Simulation summary

formula & symmetry & method & result & experimental value \\
\hline
CuGeAsS & R3m & HSE06 & highest Γ-point phonon frequency without LO–TO splitting (HSE06) 406 cm^-1; IR intensity of the strongest mode (HSE06) 260 km/mol per formula unit; total IR intensity per unit volume (HSE06) 7.54 km/mol per Å³; fraction of the total IR intensity in the strongest line (HSE06) 42 % & - \\
Sc₃CrO₆ & R3̄ & HSE06 & highest Γ-point phonon frequency without LO–TO splitting (HSE06) 709 cm^-1; IR intensity of the strongest mode (HSE06) 1667 km/mol per formula unit; total IR intensity per unit volume (HSE06) 85.33 km/mol per Å³; fraction of the total IR intensity in the strongest line (HSE06) 17 %; wavenumber of the most intense infrared band calculated with HSE06 409 cm^-1 & - \\
pseudobrookite-type Ga₂TiO₅ & - & HSE06 & highest Γ-point phonon frequency without LO–TO splitting (HSE06) 851 cm^-1; IR intensity of the strongest mode (HSE06) 2512 km/mol per formula unit; total IR intensity per unit volume (HSE06) 98.54 km/mol per Å³; fraction of the total IR intensity in the strongest line (HSE06) 29 %; wavenumber of the most intense infrared band calculated with HSE06 520 cm^-1 & - \\
Cr₂Ta₂O₁₁ & R3̄m & HSE06+D3 & highest Γ-point phonon frequency without LO–TO splitting (HSE06) 1135 cm^-1; HSE06 differential Raman cross section per unit volume of the most intense peak above 50 cm⁻¹ 931.5 10⁻⁹ per cm and steradian; area of the dominant Raman line normalised to that of the whole spectrum, from the HSE06 hybrid functional 35 %; HSE06 Raman efficiency summed over all non-longitudinal modes above 50 cm⁻¹ 2686.8 10⁻⁹ per cm and steradian; position of the strongest Raman peak (HSE06) 816 cm^-1 & - \\
Ni₁₅Ti₄O₂₄ & P3̄m1 & HSE06 & highest Γ-point phonon frequency without LO–TO splitting (HSE06) 808 cm^-1; IR intensity of the strongest mode (HSE06) 7853 km/mol per formula unit; total IR intensity per unit volume (HSE06) 73.43 km/mol per Å³; fraction of the total IR intensity in the strongest line (HSE06) 25 %; wavenumber of the most intense infrared band calculated with HSE06 621 cm^-1 & - \\
Fe₄Ti₂O₉ & Cc & HSE06 & highest Γ-point phonon frequency without LO–TO splitting (HSE06) 751 cm^-1; IR intensity of the strongest mode (HSE06) 1286 km/mol per formula unit; total IR intensity per unit volume (HSE06) 126.39 km/mol per Å³; fraction of the total IR intensity in the strongest line (HSE06) 7 % & - \\
Hg3I2 & Fdd2 & HSE06+D3 & highest Γ-point phonon frequency without LO–TO splitting (HSE06) 193 cm^-1; HSE06 differential Raman cross section per unit volume of the most intense peak above 50 cm⁻¹ 17018.7 10⁻⁹ per cm and steradian; area of the dominant Raman line normalised to that of the whole spectrum, from the HSE06 hybrid functional 64 %; HSE06 Raman efficiency summed over all non-longitudinal modes above 50 cm⁻¹ 26638.8 10⁻⁹ per cm and steradian; position of the strongest Raman peak (HSE06) 83 cm^-1 & - \\
pyrochlore Lu2V2O7 & Fd-3m & HSE06 & highest Γ-point phonon frequency without LO–TO splitting (HSE06) 791 cm^-1 & - \\
selenium(IV) fluoride & P2₁2₁2₁ & HSE06+D3 & highest Γ-point phonon frequency without LO–TO splitting (HSE06) 752 cm^-1; fraction of the total IR intensity in the strongest line (HSE06) 23 %; IR intensity of the strongest mode (HSE06) 341 km/mol per formula unit; total IR intensity per unit volume (HSE06) 17.92 km/mol per Å³; wavenumber of the most intense infrared band calculated with HSE06 485 cm^-1 & - \\
K₂Cu₃Ge₅O₁₄ & P1̄ & HSE06 & highest Γ-point phonon frequency without LO–TO splitting (HSE06) 909 cm^-1 & - \\
BiScTe₃ & R3m & HSE06+D3 & highest Γ-point phonon frequency without LO–TO splitting (HSE06) 253 cm^-1; fraction of the total IR intensity in the strongest line (HSE06) 53 %; IR intensity of the strongest mode (HSE06) 1034 km/mol per formula unit; total IR intensity per unit volume (HSE06) 13.11 km/mol per Å³; wavenumber of the most intense infrared band calculated with HSE06 193 cm^-1 & - \\
Hg₃V₂O₈ & Cmce & HSE06 & highest Γ-point phonon frequency without LO–TO splitting (HSE06) 936 cm^-1; HSE06 differential Raman cross section per unit volume of the most intense peak above 50 cm⁻¹ 199.9 10⁻⁹ per cm and steradian; HSE06 Raman efficiency summed over all non-longitudinal modes above 50 cm⁻¹ 928.2 10⁻⁹ per cm and steradian; area of the dominant Raman line normalised to that of the whole spectrum, from the HSE06 hybrid functional 22 % & - \\
FeC₃O₃S & P1̄ & HSE06+D3 & highest Γ-point phonon frequency without LO–TO splitting (HSE06) 2185 cm^-1; fraction of the total IR intensity in the strongest line (HSE06) 38 %; IR intensity of the strongest mode (HSE06) 2451 km/mol per formula unit; total IR intensity per unit volume (HSE06) 48.02 km/mol per Å³; wavenumber of the most intense infrared band calculated with HSE06 2105 cm^-1 & - \\
BiNiO3 & P-1 & HSE06 & highest Γ-point phonon frequency without LO–TO splitting (HSE06) 589 cm^-1; HSE06 differential Raman cross section per unit volume of the most intense peak above 50 cm⁻¹ 2483.3 10⁻⁹ per cm and steradian; HSE06 Raman efficiency summed over all non-longitudinal modes above 50 cm⁻¹ 11748.7 10⁻⁹ per cm and steradian; area of the dominant Raman line normalised to that of the whole spectrum, from the HSE06 hybrid functional 21 %; position of the strongest Raman peak (HSE06) 586 cm^-1 & - \\
InAl(BO₃)₂ & R3̄ & HSE06 & highest Γ-point phonon frequency without LO–TO splitting (HSE06) 1277 cm^-1; HSE06 differential Raman cross section per unit volume of the most intense peak above 50 cm⁻¹ 21.1 10⁻⁹ per cm and steradian; HSE06 Raman efficiency summed over all non-longitudinal modes above 50 cm⁻¹ 49.0 10⁻⁹ per cm and steradian; area of the dominant Raman line normalised to that of the whole spectrum, from the HSE06 hybrid functional 43 %; position of the strongest Raman peak (HSE06) 504 cm^-1 & - \\
zinc-blende aluminium arsenide & F4̄3m & HSE06 & highest Γ-point phonon frequency without LO–TO splitting (HSE06) 361 cm^-1; Raman scattering efficiency of the strongest peak in the 150–450 cm⁻¹ range (HSE06) 537.0 10⁻⁹ per cm and steradian; total Raman scattering efficiency in the 150–450 cm⁻¹ range (HSE06, LO modes excluded) 537.0 10⁻⁹ per cm and steradian; integrated intensity of the strongest Raman peak between 150 and 450 cm⁻¹ relative to the whole spectrum (HSE06) 100 %; position of the strongest Raman peak between 150 and 450 cm⁻¹ (HSE06) 361 cm^-1 & highest zone-centre phonon = 363 cm⁻¹ (zinc blende, Raman) \\
GaAl₇O₁₂ & R3̄ & HSE06 & highest Γ-point phonon frequency without LO–TO splitting (HSE06) 806 cm^-1; IR intensity of the strongest mode (HSE06) 4809 km/mol per formula unit; total IR intensity per unit volume (HSE06) 94.98 km/mol per Å³; fraction of the total IR intensity in the strongest line (HSE06) 29 %; wavenumber of the most intense infrared band calculated with HSE06 552 cm^-1 & - \\
CaLaCrTiO₆ & Pc & HSE06 & highest Γ-point phonon frequency without LO–TO splitting (HSE06) 788 cm^-1; HSE06 differential Raman cross section per unit volume of the most intense peak above 50 cm⁻¹ 127.1 10⁻⁹ per cm and steradian; HSE06 Raman efficiency summed over all non-longitudinal modes above 50 cm⁻¹ 474.9 10⁻⁹ per cm and steradian; area of the dominant Raman line normalised to that of the whole spectrum, from the HSE06 hybrid functional 27 %; position of the strongest Raman peak (HSE06) 788 cm^-1 & - \\
Li₂CoO₂F & P3̄m1 & HSE06 & highest Γ-point phonon frequency without LO–TO splitting (HSE06) 711 cm^-1; IR intensity of the strongest mode (HSE06) 1389 km/mol per formula unit; total IR intensity per unit volume (HSE06) 63.42 km/mol per Å³; fraction of the total IR intensity in the strongest line (HSE06) 46 %; wavenumber of the most intense infrared band calculated with HSE06 563 cm^-1 & - \\
Cu₂ZnIn₂S₅ & Cm & HSE06 & highest Γ-point phonon frequency without LO–TO splitting (HSE06) 354 cm^-1; IR intensity of the strongest mode (HSE06) 419 km/mol per formula unit; total IR intensity per unit volume (HSE06) 11.65 km/mol per Å³; fraction of the total IR intensity in the strongest line (HSE06) 17 %; wavenumber of the most intense infrared band calculated with HSE06 229 cm^-1 & - \\
Cu₂ZnSiTeS₃ & Cm & HSE06 & highest Γ-point phonon frequency without LO–TO splitting (HSE06) 498 cm^-1; IR intensity of the strongest mode (HSE06) 550 km/mol per formula unit; total IR intensity per unit volume (HSE06) 13.66 km/mol per Å³; fraction of the total IR intensity in the strongest line (HSE06) 25 % & - \\
Sc₃GaO₆ & R3̄ & HSE06 & highest Γ-point phonon frequency without LO–TO splitting (HSE06) 699 cm^-1; IR intensity of the strongest mode (HSE06) 2092 km/mol per formula unit; total IR intensity per unit volume (HSE06) 82.65 km/mol per Å³; fraction of the total IR intensity in the strongest line (HSE06) 22 %; wavenumber of the most intense infrared band calculated with HSE06 386 cm^-1 & - \\
NiRhTeO6 & P42nm & HSE06 & highest Γ-point phonon frequency without LO–TO splitting (HSE06) 779 cm^-1; IR intensity of the strongest mode (HSE06) 2414 km/mol per formula unit; total IR intensity per unit volume (HSE06) 94.05 km/mol per Å³; fraction of the total IR intensity in the strongest line (HSE06) 27 %; wavenumber of the most intense infrared band calculated with HSE06 526 cm^-1 & - \\
GaAlP2 & P-4m2 & HSE06 & highest Γ-point phonon frequency without LO–TO splitting (HSE06) 442 cm^-1; Raman scattering efficiency of the strongest peak in the 150–450 cm⁻¹ range (HSE06) 307.4 10⁻⁹ per cm and steradian; total Raman scattering efficiency in the 150–450 cm⁻¹ range (HSE06, LO modes excluded) 641.8 10⁻⁹ per cm and steradian; integrated intensity of the strongest Raman peak between 150 and 450 cm⁻¹ relative to the whole spectrum (HSE06) 46 %; position of the strongest Raman peak between 150 and 450 cm⁻¹ (HSE06) 353 cm^-1 & - \\